Computed values

When PtCoNi₂Si₂ [P4mm, no. 99] is calculated with HSE06 (remark: doubtful: a missing or small moment may come from starting with too little spin, or none), the lowest optical-branch frequency at the BZ center (negative for an imaginary mode) is 110.2 cm-1. When titanium dioxide(B) (-0.5% [010] uniaxial strain) is calculated with TM, the strain energy per atom is 0.329 meV atom⁻¹ and the uniaxial normal stress (compression negative) is -1.384 GPa. When BaRuP [P4/nmm] (on the lattice of SrRuP) is calculated with r²SCAN, the near-Fermi-level density of states (DOS, window half-width ≈ 0.2 eV) is 0.722 states/eV per atom, the direction-averaged Drude plasma frequency is 2.788 eV, the ω_p (basal plane) is 2.864 eV, the Drude plasma energy ħω_p along the c axis is 2.630 eV, the mean ρ_0 × λ over crystal directions is 21.09 10⁻¹⁶ Ω m² and the ρλ figure of merit for basal-plane transport is 20.63 10⁻¹⁶ Ω m². When WPd2 [Immm] (+2% biaxial strain in the (001) plane) is calculated with EAM (force field), the average volume per atom is 16.4 A^3/atom. We ran PBEsol on ZrSc3Au4 [I4mm] and found that its average volume per atom is 19.5 A^3/atom. We ran HSE06 on Na₂InScSeS₃ [Pm, no. 6] and found that its calculated lowest direct band-gap energy E_dir is 2.296 eV. When PtSiS [Pca21] (at 10 GPa) is calculated with r²SCAN, the first-shell S bond distance (max.) is 2.443 Å and the volumetric change is -5.402 %. When InGa₃Al₂P₆ [P3m1, no. 156] is calculated with PET-OMat-S (machine-learned potential), the lowest optical-branch frequency at the BZ center (negative for an imaginary mode) is 44.08 cm-1, the Tr(κ_L)/3 at 300 K is 29.79 W m⁻¹ K⁻¹, the κ_L (⊥ c, 300 K) is 35.02 W m⁻¹ K⁻¹, the κ_L,c(300 K) is 19.32 W m⁻¹ K⁻¹ and the lattice thermal conductivity (κ_xx + κ_yy + κ_zz)/3 at 300 K with one isotope per element is 30.35 W m⁻¹ K⁻¹. When beryllium oxide (BeO) [Pm3̄n, no. 223] (at 10 gigapascals) is calculated with r2SCAN+D4, the average volume per atom is 7.9 A^3/atom. Measurements on BeO (P63mc) at ambient pressure find a volume of 6.90 Å³/atom (diffraction). When γ′-trinickel aluminide (biaxial ε_∥ = -0.8%, (001) plane) is calculated with EAM (force field) (remark: without LO-TO splitting), the top zone-centre optical mode is 378 cm-1. We ran HSE06 on ordered MgSe₀.₄Te₀.₆ [I4̄m2, no. 119] and found that its calculated lowest direct band-gap energy E_dir is 3.043 eV. When Zr2Ir3Cd2 [R-3m] is calculated with PBEsol, the near-Fermi-level density of states (DOS, window half-width ≈ 0.2 eV) is 0.501 states/eV per atom. When NaBa₂AgBr₆ [R3, no. 146] (at 2 gigapascals) is calculated with r2SCAN+D3(BJ)-ATM (remark: doubtful), the calculated lowest direct band-gap energy E_dir is 3.596 eV. We ran r2SCAN+D3(BJ) on ordered W₀.₅Mo₀.₅S₁.₅Se₀.₅ [P3m1, no. 156] (at 2 gigapascals) and found that its volumetric change is -3.579 %. We ran HSE06 on BaCoS₂O₈ [C2/m, no. 12] and found that its magnetic moment per atom is 0.25 μB/atom. We ran DD-r2SCANH on SO2 [P21] and found that its calculated E_gap is 7.42 eV. We ran PET-OMat-S (machine-learned potential) on Ti₄Ni₄In₂BiSb [I4̄, no. 82] and found that its average volume per atom is 17.8 A^3/atom. When L11 PtCu [R-3m] is calculated with HSE06, the E_form is -0.25 eV/atom. We ran WC on Sr₂WAlO₆ [Fm3̄m, no. 225] and found that its average volume per atom is 11.6 A^3/atom. When Al2PAs [P-4m2] (+2.4% uniaxial strain along [001]) is calculated with LDA, the average volume per atom is 21.4 A^3/atom. We ran B3PW91 on Ba4SrTe5 [R-3m] (+3.6% uniaxial strain along [0001], other dimensions held) and found that its calculated lowest direct band-gap energy E_dir is 3.250 eV. When AlB₃N₃P [R3m, no. 160] is calculated with HSE06 (remark: without LO-TO splitting), the top zone-centre optical mode is 1176 cm-1. We ran HSE06 on Zn₃Ge [Pm3̄m, no. 221] and found that its near-Fermi-level density of states (DOS, window half-width ≈ 0.2 eV) is 0.342 states/eV per atom. We ran PBEsol on zinc-blende CdS [F-43m] (-1% uniaxial strain along [001]) and found that its average volume per atom is 24.7 A^3/atom. As measured, unstrained CdS (F-43m) has a volume of 24.81 Å³/atom (diffraction). We ran HSE06 on WTaC₂ [P3̄m1, no. 164] and found that its near-Fermi-level density of states (DOS, window half-width ≈ 0.4 eV) is 0.343 states/eV per atom. When HfZr2S6 [C2/m] is calculated with PBEsol, the effective mass of electrons is 0.52 m₀. When Na₆OTe₂ [P3̄m1, no. 164] is calculated with r2SCAN+D3(BJ)-ATM (remark: without LO-TO splitting), the top zone-centre optical mode is 385 cm-1. When ZnCo₂Ga [Fm3̄m, no. 225] is calculated with MACE-MPA-0 (machine-learned potential) (remark: without LO-TO splitting), the top zone-centre optical mode is 221 cm-1. When ordered Sn₀.₅Ge₀.₅S₀.₇₅Se₀.₂₅ [Cm, no. 8] (biaxial ε_∥ = -1%, (001) plane) is calculated with PBEsol, the average volume per atom is 22.1 A^3/atom. When NaCaLuH6 [P-6] (at 5 GPa) is calculated with Hartree-Fock, the lowest optical-branch frequency at the BZ center (negative for an imaginary mode) is 41.10 cm-1. When Mg₃PI₃ [Pm, no. 6] is calculated with PBEsol, the effective mass of electrons is 0.22 m₀. We ran r²SCAN on NiAs-type MgSe [P63/mmc] and found that its calculated E_gap is 3.11 eV. Measurements on MgSe (zincblende, F-43m) find a band gap of 4.0 eV.